| Crystal | Symmetry | System | measured | Functional | Remark | Result |
|---|---|---|---|---|---|---|
| Pb2CoZnS4 | P4/mmm, #123 | pressurized to 1 GPa | - | WC | - | net magnetic moment μ 0.22 Bohr magnetons per atom |
| CsCl-type MgRh | - | - | volume 14.88 Å³/atom (diffraction) | GGA-PBE | - | average volume per atom 15.2 Å³/atom |
| BAs | - | 2D form | - | RPBE | - | electron affinity (EA) 4.07 eV |
| HfZrO4 | I41/a | - | - | HSE06@PBE | - | calculated electronic band gap 6.28 eV |
| ordered Cd0.375Zn0.625S0.625Se0.375 | Cm, #8 | under uniaxial strain of +0.8% in the [010] direction | - | SevenNet-0 (machine-learned potential) | - | strain energy 0.260 meV per atom; uniaxial normal stress (compression negative) 0.442 GPa |
| CsRbW4N12 | F-43m | - | - | PET-OMAD-S (machine-learned potential) | - | lowest q = 0 optical phonon frequency ν_opt (minus sign if imaginary) -223.4 cm⁻¹ |
| ZrNbCN | R3m, #160 | (0001) plane strained biaxially by +1% | - | GGA-PBEsol | - | strain along the (0001) plane normal -0.744 % |
| simple cubic Bi | - | - | - | GGA-PBE | doubtful | average vF 16.47 10⁵ m/s |
| CaH2O2 | - | 2D form | - | GGA-PBE | - | lattice parameter a 3.630 Å; thickness between the outermost atoms 4.217 Å; shortest Ca–neighbor distance in the first coordination shell 2.385 Å; maximum first-shell bond length around calcium 2.385 Å |
| RbLaS2 | R-3m | - | volume 30.54 Å³/atom (293 K, diffraction) | r²SCAN | - | average volume per atom 30.9 Å³/atom |
| ordered SnS0.5Te0.25Se0.25 | Pm, #6 | constrained to the Ge4S2TeSe lattice | - | rVV10 | - | DOS at the Fermi level 0.044 states/eV per atom |
| double perovskite Ca2TiSiO6 | - | (001) plane strained biaxially by +4.5% | - | r²SCAN+D3(BJ) | - | average electron effective mass 1.22 m₀ |
| CuPt-ordered GaAlAs2 | R3m | - | - | GW (G0W0 from PBEsol) | - | calculated electronic band gap 1.70 eV |
| ZrTi2N3 | Immm, #71 | (010) plane strained biaxially by +1% | - | GGA-PBE | - | maximum first-shell bond length around zirconium 2.259 Å; strain along the (010) plane normal -0.433 % |
| Ga3AlAs4 | R3m | - | - | GGA-PBEsol | - | directional harmonic mean hole mass ⟨1/mh*⟩⁻¹ 0.100 m₀ |
| GaAlNAs | P3m1, #156 | (0001) plane strained biaxially by +1.6% | - | PET-MAD-S 1.6 (machine-learned potential) | - | average volume per atom 16.4 Å³/atom |
| matlockite-type BaFI | P4/nmm, #129 | - | - | HSE06@PBE | - | calculated electronic band gap 4.81 eV |
| ordered Zr0.8Hf0.2O2 | R-3m, #166 | - | - | AM05 | - | calculated minimum direct energy gap 3.765 eV |
| PdRu | P4/mmm, #123 | - | - | GGA-PBEsol | - | θD^el 443.6 K |
| In2YAl3N6 | Cm, #8 | under biaxial strain of +1% in the (001) plane, other dimensions fixed | - | GGA-PBE | - | calculated minimum direct energy gap 1.612 eV |
| Ir2PtNiSi4 | Pm | - | - | vdW-DF-C09 | - | average volume per atom 14.0 Å³/atom |
| ordered In0.25Ga0.75N | P3m1, #156 | under uniaxial strain of -1% in the [0001] direction | - | mBJ | - | directional harmonic mean hole mass ⟨1/mh*⟩⁻¹ 0.714 m₀ |
| ordered In0.5Al0.5Sb | R3m, #160 | pressurized to 2 GPa | - | MACE-MPA-0 (machine-learned potential) | - | lowest q = 0 optical phonon frequency ν_opt (minus sign if imaginary) 37.38 cm⁻¹ |
| Cu2F3 | R-3c, #167 | constrained to the Ag2F3 lattice | - | WC | - | net magnetic moment μ 0.20 Bohr magnetons per atom |